orthorhombic Y3ReB7 (No. 63)
functional: DFT (r2SCAN)
computed band gap: 0.00 eV

cubic Ca3Ga2Ge3O12 (No. 230)
functional: DFT (r2SCAN)
computed band gap: 3.96 eV

tetragonal Al2SnTe (No. 122)
functional: an optimally tuned hybrid with spin-orbit coupling
computed band gap: 1.53 eV

rhombohedral Mg3In2Se6 (No. 166)
functional: DD-r2SCANH with spin-orbit coupling
computed band gap: 1.90 eV

triclinic LiPb2NiO6 (No. 1)
functional: DFT (r2SCAN)
computed band gap: 0.00 eV

ThNbN3 (Cmcm)
functional: hybrid DFT (HSE06)
computed band gap: 1.95 eV

tetragonal BaMg28Cd2ZnO32 (No. 139)
functional: hybrid DFT (HSE06)
computed band gap: 4.51 eV

monoclinic K8NaAg7Bi8Cl40 (No. 5)
functional: HSEsol
computed band gap: 3.61 eV

monoclinic ZnC4N2H14Cl4 (No. 14)
functional: r2SCAN+D4
computed band gap: 4.50 eV

rhombohedral CaPbTe2 (No. 166)
functional: hybrid DFT (HSE06)
computed band gap: 2.03 eV

triclinic BiIn17Mo3O36 (No. 1)
functional: G0W0 with spin-orbit coupling
computed band gap: 2.97 eV

orthorhombic LiBiO3 (No. 56)
functional: r2SCAN0
computed band gap: 2.86 eV
experiment: optical gap 1.8 eV (diffuse reflectance)

orthorhombic Sc3BO6 (No. 62)
functional: hybrid DFT (HSE06)
computed band gap: 6.11 eV

gamma-Mg2GeO4, start: r²SCAN
functional: GW (G0W0@r2SCAN)
computed band gap: 6.56 eV
experiment: Mg2GeO4 (spinel, Fd-3m): optical gap 5.1 eV (film, spectroscopic ellipsometry)

rhombohedral Al4C3 (No. 166), start: r²SCAN
functional: GW (G0W0@r2SCAN)
computed band gap: 2.41 eV
experiment: band gap 2.3 eV (single crystal, optical absorption)

MgCd3S4 (P-43m)
functional: hybrid DFT (HSE06)
computed band gap: 2.70 eV